Task: estimate the r²SCAN+U result for nickel(III) fluoride (space group P2/m).
Answer: volume per atom 13.7 Å3/atom

Q: What does r²SCAN+U give for ZnFe4CrO8 (space group I-4m2)?
A: The formation energy is -1.68 eV atom⁻¹.

Task: estimate the r2SCAN meta-GGA result for NaAgF4 (space group I4/mcm).
Answer: F2 release energy 2.78 eV per molecule and mass of F2 liberated in step 1 per unit mass of starting material 9.2 %

Q: What does r2SCAN meta-GGA give for V3Ni3Pt4Be2 (space group I-4m2)?
A: The mass density is 12.33 g/cc, the energy of cohesion is 5.24 eV atom⁻¹ and the total density of states (TDOS) at EF is 0.58 per eV per atom.

Q: What does r2SCAN meta-GGA give for Sm(OH)S·H2O (space group Cm)?
A: The mass density is 4.06 g/cc and the signed distance to the hull of all other phases (positive above) is 12 meV/atom.

Q: What does r2SCAN meta-GGA give for NaLaCr2O8 (space group I-4)?
A: The formation energy is -2.39 eV atom⁻¹.

Task: estimate the r²SCAN+U result for La2NiTcO6 (space group P21/c).
Answer: mass density 7.04 g/cc and signed distance to the hull of all other phases (positive above) -43 meV/atom

Task: estimate the r2SCAN meta-GGA result for FeGaO3 (space group Pc).
Answer: formation energy -1.83 eV atom⁻¹

Task: estimate the DFT (PBE) result for Pd2ZrGa (space group P63/mmc).
Answer: volume per atom 17.4 Å3/atom

Q: What does r²SCAN+U give for Rb3Mn2F9 (space group C2)?
A: The formation energy is -2.95 eV atom⁻¹.

Task: estimate the r2SCAN meta-GGA result for TaNi3Al2 (space group P-3m1).
Answer: net magnetic moment μ 0.00 μB/atom

Task: estimate the HSEsol result for K2LiAlP2 (space group P-4m2).
Answer: formation energy -0.67 eV atom⁻¹

Q: What does r2SCAN meta-GGA give for BaAgSn (space group P-6m2)?
A: The mass density is 6.51 g/cc, the energy of cohesion is 3.26 eV atom⁻¹ and the total density of states (TDOS) at EF is 0.23 per eV per atom.

Q: What does r2SCAN meta-GGA give for AgBaLaTe3 (space group Cmcm)?
A: The net magnetic moment μ is 0.00 μB/atom.

Q: What does r²SCAN+U give for CoOsF6 (space group R-3)?
A: The computed energy band gap is 0.53 eV.

Task: estimate the DFT (PBE) result for USbSe (space group P4/nmm).
Answer: largest atomic magnetic moment 2.41 μB, magnetic polarization J 0.42 T, abs(P(EF)) 85 % and energy gain of the FM state over the most stable alternative spin configuration 27 meV per magnetic atom
When USbSe (P4/nmm) is measured, the ordered moment is 1.5 μB (ZrSiS type, for U) and the saturation moment per atom is 0.56 μB (5 K, spontaneous moment from easy-axis magnetisation).

Task: estimate the r2SCAN meta-GGA result for NH4I7 (space group R3m).
Answer: mass density 3.64 g/cc and energy of cohesion 2.14 eV atom⁻¹

Q: What does DD-RSH-CAM with spin-orbit coupling give for 2H epsilon-gallium(II) selenide?
A: The computed minimum direct energy gap less the fundamental gap with the dielectric-dependent range-separated hybrid DD-RSH-CAM is 0.06 eV.

Task: estimate the r2SCAN meta-GGA result for YPt (space group Pm-3m).
Answer: bulk modulus B0 121 GPa

Task: estimate the r2SCAN meta-GGA result for K2Hg2O3 (space group Pmmn).
Answer: volume per atom 22.2 Å3/atom

Task: estimate the HSEsol result for NaAgCl3 (space group Cc).
Answer: formation energy -1.01 eV atom⁻¹

Task: estimate the HSE06 hybrid DFT result for K2Pt3S4 (space group R-3m).
Answer: computed direct band gap 2.69 eV, mass density 5.63 g/cc and signed distance to the hull of all other phases (positive above) 11 meV/atom

Q: What does HSE06 hybrid DFT give for Ba2VSi2O7Br (space group P4bm)?
A: The net magnetic moment μ is 0.00 μB/atom.

Q: What does r2SCAN meta-GGA give for Eu4IrPt3 (space group Pmm2)?
A: The formation energy is -0.85 eV atom⁻¹.

Q: What does r²SCAN+D4 give for LuOCl (space group R-3m)?
A: The volume per atom is 18.3 Å3/atom.

Task: estimate the r²SCAN+U result for Hg2V3F12 (space group C2/m) (remark: the magnetic order is undecided).
Answer: largest atomic magnetic moment 1.48 μB, magnetic polarization J 0.13 T and energy gain of the FM state over the most stable alternative spin configuration 0.0 meV per magnetic atom

Task: estimate the PBEsol+DMFT at 600 K, paramagnetic result for LaAcTi2O6 (space group R32) (double counting: following, kelvin: 600).
Answer: band gap of the paramagnetic state from DMFT 0.0 eV, correlation-induced mass enhancement calculated with DMFT 2.2, DMFT-calculated electronic heat capacity coefficient per f.u. 27.5 mJ/(mol K²), maximum single-axis long-lived local moment of the paramagnetic phase from DMFT 0.5 μB and highest DMFT-calculated instantaneous local moment along the quantization axis 1.34 μB

Q: What does r2SCAN meta-GGA give for Ca2MgMn2As2O2 (space group I-4m2)?
A: The largest atomic magnetic moment is 3.99 μB, the magnetic polarization J is 0.00 T, the abs(P(EF)) is 100 % and the energy gain of the FM state over the most stable alternative spin configuration is -71 meV per magnetic atom.

Task: estimate the r2SCAN meta-GGA result for EuSbO4 (space group P2/c).
Answer: formation energy -2.28 eV atom⁻¹

Q: What does DFT (PBE) give for Tl2AlF5 (space group Cmcm)?
A: The volume per atom is 19.4 Å3/atom.
Measurements on it find a volume of 19.32 Å³/atom (diffraction).

Task: estimate the r²SCAN+rVV10 with independent particles and HSE06's gap, at 589 nm result for ScHCl2 (space group P63/mmc) (gap: HSE06, wavelength: 589, thickness: 500).
Answer: index of refraction at λ = 589 nm (if hν is below the direct bandgap) 2.18 and double refraction at 589 nm (if that is longer than the direct-gap wavelength) 0.196

Task: estimate the DFT (PBE) result for PrSmMg2Ag4 (space group P4/mmm).
Answer: formation energy -0.29 eV atom⁻¹